{"formula": "BaNiO2", "sg": "Cmcm", "xc": "PBEsol", "theoretical largest gap near EF [eV]": 0.339, "theoretical highest occupied to lowest unoccupied eigenvalue gap [eV]": 0.339}
{"formula": "chalcopyrite AlCuSe2", "expt.": "band gap 2.67 eV (chalcopyrite)", "xc": "AM05", "theoretical largest gap near EF [eV]": 1.127, "theoretical highest occupied to lowest unoccupied eigenvalue gap [eV]": 1.127}
{"formula": "tetragonal SnZn2SiAs4", "sg": "No. 82", "case": "copper substituting for zinc (site 1 of 2), 1 out of 8", "xc": "r2SCAN", "theoretical largest gap near EF [eV]": 0.817, "theoretical highest occupied to lowest unoccupied eigenvalue gap [eV]": 0.000}
{"formula": "monoclinic GeSeTe", "sg": "No. 5", "case": "neutral selenium-site vacancy, calculated in a cell of 36 atoms", "xc": "GW (G₀W₀@PBEsol)", "theoretical largest gap near EF [eV]": 1.028, "theoretical highest occupied to lowest unoccupied eigenvalue gap [eV]": 1.028}
{"formula": "cubic RhNaFr2F6", "sg": "No. 225", "case": "calcium substituting for sodium, 1 out of 4", "xc": "r²SCAN+rVV10", "theoretical largest gap near EF [eV]": 1.434, "theoretical highest occupied to lowest unoccupied eigenvalue gap [eV]": 0.000}
{"formula": "monoclinic Al3InAs3Sb", "sg": "No. 6", "case": "neutral arsenic-site vacancy (next to 4 Al), calculated in a cell of 32 atoms", "xc": "HSE06", "theoretical largest gap near EF [eV]": 0.348, "theoretical highest occupied to lowest unoccupied eigenvalue gap [eV]": 0.164, "total spin moment ms of the cell [μ_B]": 1, "max. atomic spin moment ms [μ_B]": 0.087}
{"formula": "monoclinic Al3GaIn4N8", "sg": "No. 8", "case": "neutral aluminum-site vacancy (site 2 of 3), calculated in a cell of 32 atoms", "xc": "SCAN+rVV10", "remark": "doubtful: the cell, or its vacuum, may be too small for this result", "theoretical largest gap near EF [eV]": 0.721, "theoretical highest occupied to lowest unoccupied eigenvalue gap [eV]": 0.721}
{"formula": "PdGeSe4", "case": "neutral germanium-site vacancy in a sheet, calculated in a cell of 36 atoms", "xc": "TASK", "theoretical largest gap near EF [eV]": 0.377, "theoretical highest occupied to lowest unoccupied eigenvalue gap [eV]": 0.377}
{"formula": "KCNSe", "sg": "P21/c", "xc": "HSE06", "theoretical largest gap near EF [eV]": 4.674, "theoretical highest occupied to lowest unoccupied eigenvalue gap [eV]": 4.674}
{"formula": "cubic antiperovskite Ca3SiO", "case": "arsenic substituting for silicon, 1 out of 7", "expt.": "undoped Ca3SiO (Pnma): band gap 0.87 eV (powder, diffuse reflectance)", "xc": "r2SCAN", "theoretical largest gap near EF [eV]": 0.292, "theoretical highest occupied to lowest unoccupied eigenvalue gap [eV]": 0.000}
{"formula": "monoclinic MoO2Cl2", "sg": "No. 9", "xc": "HISS", "theoretical largest gap near EF [eV]": 3.557, "theoretical highest occupied to lowest unoccupied eigenvalue gap [eV]": 3.557}
{"formula": "monoclinic V2MgO6", "sg": "No. 12", "case": "hydrogen substituting for oxygen (2-fold site), 1 out of 36", "xc": "PBEsol", "remark": "doubtful: this method may have relaxed the cell to another structure than the given one", "theoretical largest gap near EF [eV]": 2.324, "theoretical highest occupied to lowest unoccupied eigenvalue gap [eV]": 0.229}
{"formula": "InAlSe2", "sg": "R3m", "case": "neutral O interstitial, 28-atom cell", "xc": "HSE06", "theoretical largest gap near EF [eV]": 0.430, "theoretical highest occupied to lowest unoccupied eigenvalue gap [eV]": 0.000}
{"formula": "orthorhombic AlAgO2", "sg": "No. 33", "case": "phosphorus substituting for oxygen (3-fold site), 1 out of 16", "expt.": "undoped AlAgO2 (Pna21): band gap 2.83 eV", "xc": "LDA", "remark": "doubtful", "theoretical largest gap near EF [eV]": 0.269}
{"formula": "Li2AcBS4", "sg": "I-42m", "case": "Sr substituting for Ac, 1 in 4", "xc": "PBEsol", "theoretical largest gap near EF [eV]": 1.948, "theoretical highest occupied to lowest unoccupied eigenvalue gap [eV]": 0.000}
{"formula": "monoclinic SnGe9Si2", "sg": "No. 8", "case": "arsenic substituting for germanium (site 4 of 9), 1 out of 27", "xc": "HSE06", "theoretical largest gap near EF [eV]": 0.501, "theoretical highest occupied to lowest unoccupied eigenvalue gap [eV]": 0.000}